First-principles data

| crystal | space group | system | functional | remark | result | measured |
|---|---|---|---|---|---|---|
| InGaO3 | R3c | +0.75% biaxial strain in the (0001) plane | SCAN+rVV10 | - | calculated minimum vertical band gap 2.306 eV | unstrained InGaO3 (β-Ga2O3 type, C2/m): band gap = 3.3 eV (approximate) |
| Al4As4InSb | R3m | ε_biax = +1% in the (11-20) plane, all other strains zero | DFT (PBEsol) | - | calculated minimum vertical band gap 0.384 eV | - |
| AgSnGaF6 | P3 | -1.5% biaxial strain in the (0001) plane | DFT (PBEsol) | - | calculated minimum vertical band gap 3.654 eV | - |
| strontium nitride chloride | R-3m | - | HSE06 hybrid DFT | - | calculated minimum vertical band gap 2.928 eV | - |
| F2NiO2Sr2 | I4/mmm | - | HSE06 hybrid DFT | doubtful | calculated minimum vertical band gap 2.510 eV | - |
| I2Sr2Te | P-3m1 | - | DD-PBE0 | - | calculated minimum vertical band gap 4.839 eV | - |
| kesterite CZTSe | - | - | PBE0-1/3 | - | calculated minimum vertical band gap 2.198 eV | band gap = 0.93 eV (tetragonal (kesterite or stannite), 300 K, spectroscopic ellipsometry) |
| As4S8Si | F-43m | - | DFT (PBEsol) | - | calculated minimum vertical band gap 1.692 eV | - |
| Al6GaP7 | R3m | - | GW (G0W0@PBE) | - | calculated minimum vertical band gap 3.052 eV | - |
| CdMgSSe | P1 | - | r2SCAN meta-GGA | - | calculated minimum vertical band gap 2.006 eV | - |
| In2N4ScY | P4mm | -3% uniaxial deformation along [001] | TASK | - | calculated minimum vertical band gap 1.601 eV | - |
| AlSb | F-43m | -0.75% biaxial strain in the (110) plane | DD-PBE0 | - | calculated minimum vertical band gap 2.061 eV | unstrained AlSb (F-43m): smallest direct gap = 2.21 eV (298 K) |
| Al2Te3 | Cc | at 1.5 GPa | HSE06 hybrid DFT | - | calculated minimum vertical band gap 2.196 eV | Al2Te3 (hexagonal, P63mc) at ambient pressure: band gap = 2.2 eV |
| F2Lu2OSe | R-3m | ε_biax = -1% in the (11-20) plane | HSE12+SOC | - | calculated minimum vertical band gap 4.047 eV | - |
| Ba2CuO2Cl | R-3m | - | DFT (PBEsol) | - | calculated minimum vertical band gap 2.290 eV | - |
| Ag2SrTe2 | I4/mmm | - | PBE0 | - | calculated minimum vertical band gap 1.972 eV | - |
| stannite-type CuMn2InSe4 | I-42m | -2.25% biaxial strain in the (001) plane | B3LYP | - | calculated minimum vertical band gap 2.101 eV; highest spin magnetic moment among all atomic sites 4.457 μ_B; E(ε) − E(0) 4.663 meV/atom; mean in-plane stress σ∥ (positive = tensile) -1.287 GPa | - |
| orthorhombic lanthanum yttrium oxide | Pnma | - | GW (G0W0@HSE06) | - | calculated minimum vertical band gap 6.993 eV | - |
| Ag2CaCl6Sr | R3 | - | DD-RSH-CAM | - | calculated minimum vertical band gap 6.150 eV | - |
| S2TeZn3 | I212121 | ε_biax = +3% in the (001) plane, all other strains zero | r2SCAN meta-GGA | - | calculated minimum vertical band gap 1.300 eV | - |
| BaPdTe | F-43m | - | DFT-LDA | - | calculated minimum vertical band gap 0.334 eV | - |
| silver aluminum sulfide | P3m1 | +1.12% [0001]/[11-20] shear strain | HSE06 hybrid DFT | - | calculated minimum vertical band gap 2.949 eV; E(ε) − E(0) 0.160 meV/atom; τ_shear 0.248 GPa | unstrained AgAlS2 (I-42d): band gap = 3.13 eV (single crystal, room-temperature gap) |
| ordered Hg0.75Zn0.25Se | Amm2 | at 2 GPa | HSE06 hybrid DFT | - | calculated minimum vertical band gap 0.366 eV | - |
| Hf2O8SiSn | P2/m | - | SCAN | - | calculated minimum vertical band gap 2.867 eV | - |
| ordered InP0.6As0.4 | Cm | at 2 GPa | B3LYP | - | calculated minimum vertical band gap 1.343 eV | InP0.6As0.4 (alloy, F-43m): band gap = 0.93 eV (film, 4 K, photoluminescence) |
| CuN2P | I-42d | +2.25% uniaxial deformation along [110] | r2SCAN50 | - | calculated minimum vertical band gap 7.052 eV | - |
| BaLu4O8Pb | Amm2 | - | LDA (VWN) | - | calculated minimum vertical band gap 2.858 eV | - |
| rutile SnO2 | P42/mnm | - | HSE06 hybrid DFT | - | calculated minimum vertical band gap 2.794 eV | band gap = 3.5 eV (approximate) |
| AlCl6La | Fm-3m | - | evGW@r2SCAN | - | calculated minimum vertical band gap 7.932 eV | - |
| β-gallium oxide | C2/m | ε_biax = -1% in the (001) plane | HSE06 hybrid DFT | - | calculated minimum vertical band gap 4.354 eV | unstrained Ga2O3 (β, C2/m): smallest direct gap = 4.9 eV (ARPES) |
| AgCl3Mg | R-3 | ε_biax = +3% in the (0001) plane | DFT (PBEsol) | - | calculated minimum vertical band gap 3.151 eV | - |
| HfS8Ti2Zr | P3m1 | -2% uniaxial deformation along [11-20] | HSE06+D3(BJ) | - | calculated minimum vertical band gap 1.174 eV | - |